formula  symmetry  experiment  functional  result
In3Ga3AsP2Sb3  Pm  -  SevenNet-0 (machine-learned potential)  shear modulus (Hill average) 17.12 GPa; Young's modulus (Hill average) 45.46 GPa; highest zone-centre vibration of the computed cell 301.9 cm⁻¹; energy of mixing from InGaAsSb and InGaPSb in the Pm structure 1.115 meV/atom
Cd2AsCl  No. 156  -  PET-MAD-S 1.6 (machine-learned potential)  shear modulus (Hill average) 10.33 GPa; Young's modulus (Hill average) 27.93 GPa; elastic constant C11 67.26 GPa; elastic constant C12 41.52 GPa; elastic constant C13 17.76 GPa; elastic constant C33 31.09 GPa
DyLaRu6B4  P6/mmm  -  MACE-MPA-0 (machine-learned potential)  shear modulus (Hill average) 65.87 GPa; Young's modulus (Hill average) 176.3 GPa; elastic constant C11 263.9 GPa; elastic constant C12 154.1 GPa; elastic constant C13 113.7 GPa; elastic constant C33 351.9 GPa
galena (PbS)  Fm-3m  shear modulus 31.9 GPa (galena, 298 K, isotropic average), Young's modulus 68.95 GPa (polycrystal, PECS sintered, resonant ultrasound spectroscopy), C11 124 GPa (galena, 298 K), C12 29.8 GPa (galena, single crystal, 298 K), C44 25 GPa (galena, single crystal, 298 K), Poisson's ratio 0.276 (isotropic average of measured elastic constants)  PBE  shear modulus (Hill average) 29.57 GPa; Young's modulus (Hill average) 74.64 GPa; elastic constant C11 122.0 GPa; elastic constant C12 17.47 GPa; elastic constant C44 19.81 GPa; Poisson's ratio (Hill average) 0.262
Zn2Cd2S3Se  Cm  -  Stillinger-Weber (force field)  shear modulus (Hill average) 32.77 GPa; Young's modulus (Hill average) 84.77 GPa; highest zone-centre vibration of the computed cell 435.6 cm⁻¹; energy of mixing from Zn4S3Se and Cd4S3Se in the Cm structure 22.73 meV/atom
K2NiO2  No. 139  -  SevenNet-0+D3(BJ) (machine-learned potential)  shear modulus (Hill average) 13.43 GPa; Young's modulus (Hill average) 34.92 GPa; elastic constant C11 40.89 GPa; elastic constant C12 16.54 GPa; elastic constant C13 19.22 GPa; elastic constant C33 85.12 GPa
ordered Mg0.25Cd0.25Zn0.125Hg0.375Te  No. 8  -  PET-MAD-S 1.6 (machine-learned potential)  shear modulus (Hill average) 13.58 GPa; Young's modulus (Hill average) 36.53 GPa; highest zone-centre vibration of the computed cell 260.4 cm⁻¹; energy of mixing from MgCdHg2Te4 and MgCdZn2Te4 in the Pmm2 structure 1.272 meV/atom; Poisson's ratio (Hill average) 0.345; longitudinal speed of sound in a polycrystal 3.094 km/s
In3GaAsN3  No. 6  -  PET-MAD-S 1.6 (machine-learned potential)  shear modulus (Hill average) 41.21 GPa; Young's modulus (Hill average) 109.8 GPa; highest zone-centre vibration of the computed cell 593.8 cm⁻¹; energy of mixing from In3GaN4 and In3GaAs4 in the Pm structure 209.7 meV/atom
LaBiAl2O6  R3  -  MACE-MPA-0 (machine-learned potential)  shear modulus (Hill average) 91.13 GPa; Young's modulus (Hill average) 228.4 GPa; highest zone-centre vibration of the computed cell 704.9 cm⁻¹; energy of mixing from BiAlO3 and LaAlO3 in the R3c structure 12.17 meV/atom; Poisson's ratio (Hill average) 0.253; longitudinal speed of sound in a polycrystal 6.155 km/s
ordered Sn0.5Si0.25Ge0.25O2  No. 6  -  SevenNet-0 (machine-learned potential)  shear modulus (Hill average) 102.6 GPa; Young's modulus (Hill average) 265.1 GPa; highest zone-centre vibration of the computed cell 813.5 cm⁻¹; energy of mixing from SnSiO4 and SnGeO4 in the Pmn21 structure 1.995 meV/atom
Cs2TiCl3Br3  No. 160  -  PET-OMat-S (machine-learned potential)  shear modulus (Hill average) 4.21 GPa; Young's modulus (Hill average) 10.80 GPa; elastic constant C11 14.50 GPa; elastic constant C12 5.66 GPa; elastic constant C13 4.90 GPa; elastic constant C33 14.89 GPa
ScIn4AlN6  Pm  -  PET-OMat-S+D3(BJ) (machine-learned potential)  shear modulus (Hill average) 101.2 GPa; Young's modulus (Hill average) 255.2 GPa; highest zone-centre vibration of the computed cell 620.9 cm⁻¹; energy of mixing from Sc5AlN6 and In5AlN6 in the P2/m structure 27.77 meV/atom; Poisson's ratio (Hill average) 0.261; longitudinal speed of sound in a polycrystal 6.581 km/s
Fe3CoB4  No. 31  -  MACE-MPA-0 (machine-learned potential)  shear modulus (Hill average) 159.0 GPa; Young's modulus (Hill average) 395.6 GPa; highest zone-centre vibration of the computed cell 722.7 cm⁻¹
Cd6S5Te  No. 156  -  PET-OMat-S (machine-learned potential)  shear modulus (Hill average) 16.40 GPa; Young's modulus (Hill average) 44.24 GPa; elastic constant C11 70.94 GPa; elastic constant C12 39.80 GPa; elastic constant C13 33.80 GPa; elastic constant C33 82.87 GPa
MnReS4  No. 2  -  MACE-MPA-0+D3(BJ) (machine-learned potential)  shear modulus (Hill average) 27.51 GPa; Young's modulus (Hill average) 71.19 GPa; Poisson's ratio (Hill average) 0.294
ordered K0.75Rb0.25NaTe  No. 215  -  PBEsol  shear modulus (Hill average) 5.43 GPa; Young's modulus (Hill average) 14.70 GPa; energy of mixing from RbNaTe and KNaTe in the F-43m structure 1.062 meV/atom; Poisson's ratio (Hill average) 0.353; longitudinal speed of sound in a polycrystal 2.897 km/s; transverse speed of sound in a polycrystal 1.382 km/s